compound & space group & system & measured & functional & remark & result \\
\hline
SrPtGe3 & I4mm & - & - & BEEF-vdW & without LO-TO splitting & maximum zone-center phonon frequency (no LO-TO splitting) 207 cm⁻¹ \\
CaGeS$_4$Tl$_2$ & I$\bar{4}$2m & - & - & SCAN+rVV10 & - & volume 25.0 Å^3/atom \\
CoPdAgIn & Pmmm & on the lattice of PtPdAgIn & - & r2SCAN & - & average nearest-neighbor distance 2.817 angstrom; mean bond length between the Co site and its 12 nearest neighbours 2.869 angstrom \\
BCaCsN$_2$ & I$\bar{4}$m2 & - & - & PET-MAD-S 1.6 (machine-learned potential) & - & volume 24.5 Å^3/atom \\
Hg2SbI2 & P-1 & - & - & LDA & - & m$_e$* 0.27 m_0 \\
FeMnSnTa & F$\bar{4}$3m & - & - & HISS & - & volume 13.8 Å^3/atom \\
AgNaO$_2$ & C2/c & - & - & GW (G₀W₀@r²SCAN) & - & computed direct gap E$_g$,dir 3.620 eV \\
Cd3Hg2STe4 & R3m & - & - & r2SCAN & - & volume 33.3 Å^3/atom \\
Sc2AgCu & Cmcm & - & - & PET-OMat-S (machine-learned potential) & without LO-TO splitting & maximum zone-center phonon frequency (no LO-TO splitting) 227 cm⁻¹ \\
GeTi$_2$ & I4/mcm & - & - & PBEsol & - & DOS near E$_F$ (about ±0.2 eV) 0.525 states/eV per atom \\
ZrN & P63/mmc & - & ZrN (Fm-3m): volume 11.99 Å³/atom (diffraction) & PBEsol & - & volume 11.8 Å^3/atom \\
BiInS$_3$ & R$\bar{3}$ & - & BiInS3 (Pnma): band gap 1.3 eV (film, 500 nm, optical absorption) & GW (G₀W₀@r²SCAN) & - & computed E$_{gap}$ 1.85 eV \\
Sc2Pd4ZnGa & P4/mmm & - & - & PBEsol & - & stiffness matrix element C33 155.0 GPa; stiffness matrix element C44 64.10 GPa; Voigt-Reuss-Hill Poisson ratio ν$_{VRH}$ 0.398; polycrystalline longitudinal sound velocity 4.611 km/s; polycrystalline transverse sound velocity 1.901 km/s; θ$_D$^el 256.9 K \\
Sn5Ge4C3 & Cm & - & - & LDA & doubtful & DOS near E$_F$ (about ±0.4 eV) 0.281 states/eV per atom \\
Cd$_2$MgSTe$_2$ & I$\bar{4}$m2 & - & - & r2SCAN & - & density 4.759 g/cm³; average nearest-neighbor distance 2.687 angstrom; a 4.470 angstrom; unit-cell parameter c 18.73 angstrom; mean bond length between the Mg site and its 4 nearest neighbours 2.777 angstrom \\
Cd4HgTe5 & I-4 & - & - & Stillinger-Weber (force field) & - & B$_0$ 43 GPa \\